First-principles data

dicalcium lead tetraoxide in Pbam
functional: r2SCAN
ρ_calc: 6.04 g cm⁻³
signed distance to the hull of all other phases (positive above): -41 meV/atom
energy of cohesion: 4.98 eV per atom

CaAcAl in P6_3/mmc, (11-24) face
functional: r2SCAN
γ_surf: 0.9 J m-2

Heusler Pd2MnSb
functional: r2SCAN
incompressibility: 133 GPa

fluorite-type PtGa2 in Fm-3m
functional: r2SCAN
incompressibility: 135 GPa

Ca3HfSi2O9 in P21/c
functional: an estimate of Ce³⁺'s light (r²SCAN+U ΔSCF and a learned potential's force constants)
Ce(III) luminescence Stokes shift (est.): 0.26 eV
estimated FWHM of each of the two Ce³⁺ emission bands at room temperature: 205 meV

Na2ZnO2 in P2_1/c
functional: HSE06
computed bandgap energy: 3.1 eV

alpha-BaHf(PO4)2
functional: r²SCAN+rVV10
elastic shear modulus: 39 GPa
Young's modulus: 98 GPa

GdV3O9 in P2_1/m
functional: r²SCAN+rVV10
net magnetization: 0.0 μB/atom

Zr3GeO8 in I-42m, (112) face
functional: r2SCAN
remark: from the mean of two faces 0.8 eV apart
semilocal IP: 7.87 eV
semilocal electron affinity χ = E_vac − E_C: 3.27 eV

SrNi2(AsO4)2 in R-3, (0001) face
functional: r²SCAN+U
γ_surf: 0.5 J m-2

Ta2AlC in P6_3/mmc
functional: LDA
incompressibility: 214 GPa
measured: bulk modulus = 251 GPa (by compression in a diamond-anvil cell)

HfZr2Rh3 in Cmcm, (311) face
functional: r²SCAN+rVV10
γ_surf: 2.0 J m-2

Ho8Cr7O28(SO4) in I222
functional: r²SCAN+U
elastic shear modulus: 52 GPa
Young's modulus: 138 GPa

PbGaO(BO3) in Pnma, (101) face
functional: r2SCAN
γ_surf: 0.7 J m-2

LiZn14Ge16AsO48 in R3, spin-restricted
functional: r²SCANh
ρ_calc: 6.17 g cm⁻³

Zn2GeTe4 in I-4
functional: the study of doping limits (r²SCAN+rVV10, against HSE06's band edges)
Fermi-level limit for hole doping, measured upward from the top of the valence band: 0.03 eV
n-type dopability limit below the conduction-band minimum (CBM): -0.02 eV